Computed values

GeRuSiO6 (P2_1) | r2SCAN meta-GGA | volume 11.9 Å³/atom
Sr2LaCoO5 (Pmma) | r2SCAN+U | volume 13.9 Å³/atom
BaFe2GeSe6 (P4/ncc) | r2SCAN meta-GGA | volume 29.7 Å³/atom
tenorite (copper(II) oxide) | r2SCAN+U | volume 10.6 Å³/atom [experiment: volume 10.13 Å³/atom (diffraction)]
Cu2IrO4 (P2_1) | r2SCAN meta-GGA | volume 10.3 Å³/atom
CaV4CoInSi (C2/m) | r2SCAN meta-GGA | volume 16.1 Å³/atom
FeMoO3 (C2/m) | r2SCAN+U | volume 12.2 Å³/atom
Hf3MoN6 (P21/c) | r2SCAN meta-GGA | volume 10.6 Å³/atom
Mg3O2Se (Cmc21) | r2SCAN+rVV10 | volume 15.1 Å³/atom
NbCrGe (P-62m) | r2SCAN meta-GGA | volume 15.5 Å³/atom
V2SiSe5 (Cm) | r2SCAN+rVV10 | volume 21.9 Å³/atom
SrZnSn5 (Cc) | r2SCAN meta-GGA | volume 32.4 Å³/atom
ZnSnSb2 (P-42c) | r2SCAN+rVV10 | volume 31.1 Å³/atom
Sc3N (R-3m) | r2SCAN meta-GGA | volume 18.1 Å³/atom
BaB2C4 (Cmcm) | r2SCAN meta-GGA | volume 13.4 Å³/atom
MgZrSnO4 (P2_1/c) | r2SCAN+rVV10 | volume 13.4 Å³/atom